* Si3C2Sn (P3m1), +0.75% biaxial strain in the (0001) plane: r²SCAN+D3(BJ)-ATM+SOC volume 15.3 Å³/atom
* USi3 (Pm-3m): DFT-PBEsol volume 15.8 Å³/atom; vs observed: volume 16.44 Å³/atom (diffraction)
* magnesium metagermanate (R32, rhombohedral): LMBJ computed smallest direct gap 5.240 eV; vs observed: MgGeO3 (Pbca): optical gap 5.68 eV (polycrystal, 295 K, diffuse reflectance)
* Hf$_6$PtSn (P$\bar{3}$, trigonal): DFT-r2SCAN energy of formation -0.44 eV/atom
* V4Se7S (P3m1), no spin: DFT (LDA) density of states within about 0.4 eV of the Fermi level 0.683 states/eV per atom
* SrCd$_2$Bi$_2$ (P$\bar{3}$m1, trigonal): DFT-r2SCAN bulk modulus 37 GPa
* Fe$_3$As (Pm$\bar{3}$m, cubic): MACE-MPA-0 (machine-learned potential) bulk modulus 125 GPa
* Co$_3$Ni$_5$Al$_4$ (P3m1, trigonal): SevenNet-l3i5 (machine-learned potential) energy of formation -0.43 eV/atom